Simulation summary

Formula; Space group; Case; Functional; Remark; Result; measured
triclinic Pb₃CdSeSTe₂; P1; -; PET-OMAD-S (machine-learned potential); -; "shear modulus (Hill average) 20.04 GPa; Young's modulus (Hill average) 52.77 GPa; highest zone-centre vibration of the computed cell 181.2 cm⁻¹; energy of mixing from Pb3CdSe2Te2 and Pb3CdS2Te2 in the R-3m structure 1.319 meV/atom; Poisson's ratio (Hill average) 0.316; longitudinal speed of sound in a polycrystal 3.052 km/s"; -
orthorhombic TiS₂ (titanium(IV) sulfide); Pca2₁; -; DFT (PBE); -; "lattice constant a 6.080 Å; lattice constant b 5.883 Å; lattice constant c 5.879 Å; density 3.537 g/cm³; mean distance to the nearest neighbour 2.374 Å; shortest distance between two atoms 2.313 Å"; TiS2 (P-3m1): density = 3.22 g/cm³ (approximate)
TiCuAl4; I4/mmm; -; DFT (PBEsol); doubtful; density of states within about 0.4 eV of the Fermi level 0.749 states/eV per atom; -
monoclinic RuCoSi₂; P2₁; -; DFT (PBEsol); -; magnetic moment 0.18 μB/atom; -
cubic Hf₃N₄ (hafnium(IV) nitride); I4̄3d; -; DFT (PBEsol); -; volume 15.2 Å³/atom; -
rhombohedral ScGaAl₂O₆; R3; neutral native Al interstitial (Alᵢ), 40 atoms/cell; DFT (PBE); doubtful; "net spin moment of the cell 0.110 μB; largest spin moment on one atom 0.024 μB"; -
tetragonal RhNiAs; P4/nmm; -; DFT (PBEsol); -; "lattice constant a 3.557 Å; lattice constant c 6.108 Å"; a = 3.55, c = 6.157 Å (powder X-ray diffraction)
C15 MgZn2; Fd-3m; Ti substituting for Mg, 1 in 8; DFT (PBEsol); -; density of states within about 0.4 eV of the Fermi level 0.332 states/eV per atom; -
ZrSnS2Se2; Pm; neutral S vacancy (next to 1 Sn and 2 Zr), 24-atom cell; PBE+D3(BJ); doubtful; density of states within about 0.4 eV of the Fermi level 0.188 states/eV per atom; -
LiPt7; Fm-3m; -; vdW-DF-C09; -; density of states within about 0.4 eV of the Fermi level 0.968 states/eV per atom; -
In4Te3; R-3m; neutral In-on-Te antisite (site 2 of 2), 28-atom cell; DFT (PBEsol); -; density of states within about 0.4 eV of the Fermi level 0.406 states/eV per atom; -
tetragonal Li₂TaNbO₆; I4mm; -; DFT (PBE); -; volume 12.7 Å³/atom; -